First-principles data

formula	symmetry	system	experiment	theory	remark	result
α′-Ag3In	Pm-3m	Cd(Ag) center, 1 out of 24	-	LDA	doubtful: it includes the strain energy of another functional's geometry	substitution energy E_sub 0.01 eV
Ir2PtCoSi4	Pm	-	-	PBEsol	-	lattice constant a 5.377 Å; unit-cell parameter b 3.348 Å; unit-cell parameter c 6.087 Å; mass density 11.38 g/cm3; nearest-neighbor distance averaged over all atoms 2.354 Å; mean separation ⟨d⟩ between cobalt and its 10 closest neighbors 2.575 Å
β-HgS	-	-	HgS (F-43m): optical gap = 0.54 eV (film, absorption edge from transmission and reflection)	LDA	-	computed Eg 0.00 eV
AlB2-type ThAl2	-	(11-20)-oriented surface, t_film = 6.6 Å	-	SevenNet-l3i5 (machine-learned potential)	-	surface energy 1.19 J m-2
Si5C3Ge2	C2	(1 0 0)-oriented surface, t_film = 3.8 Å	-	r²SCAN	doubtful: it includes the strain energy of another functional's geometry	surface energy 1.71 J m-2
Al2NP	R3m	(11-20)-oriented surface, t_film = 3.5 Å	-	PBEsol	-	nearest-neighbor distance averaged over all atoms 1.927 Å; distance between the top and bottom atomic planes of the slab 2.656 Å; shortest interatomic distance 1.802 Å
Cs2TeSe4	C2/m	-	-	PBEsol	-	highest zone-center phonon frequency of the computed cell 251.3 cm⁻¹
InGa5N6	R3	neutral Vac(N) center (site 3 of 4), supercell of 24 atoms	-	SCAN	-	computed largest eigenvalue gap in the neighborhood of the Fermi level 1.812 eV; computed ε(lowest unoccupied) − ε(highest occupied) 0.000 eV
Al3AsSb2	P3m1	Ge(Sb) center (site 3 of 4), 1 out of 12	-	PET-OMat-S+D3(BJ) (machine-learned potential)	-	substitution energy E_sub 0.52 eV
PbGeTi2O6	I4mm	-	-	HSE06	doubtful: the step to a band edge, which was taken from another method's bands, may not hold here	computed Eg 3.00 eV
CaGaGeH	P3m1	(11-20)-oriented surface, t_film = 6.2 Å	-	optB86b-vdW	doubtful: it includes the strain energy of another functional's geometry	surface energy 0.95 J m-2
NaAg2Cu3Cl6	P31m	-	-	PET-OMat-S (machine-learned potential)	-	ΔHf -0.75 eV per atom
NbWReS6	Cm	sheet, 1 layer	-	PBE+D3(BJ)	-	cleavage energy Ecl 0.54 J m-2
rock-salt PbSe	-	-	formation enthalpy = -100 kJ/mol, or -0.5182 eV/atom (cubic, 298 K)	LDA	-	ΔHf -0.53 eV per atom
GeSc2S4	I-4m2	(1 0 0)-oriented surface, t_film = 7.8 Å	-	PBEsol	-	VBM depth below vacuum 4.69 eV
ordered Hf0.5Ti0.5MoSi2	C2/m	-	-	PET-OMat-S (machine-learned potential)	-	bulk modulus 158 GPa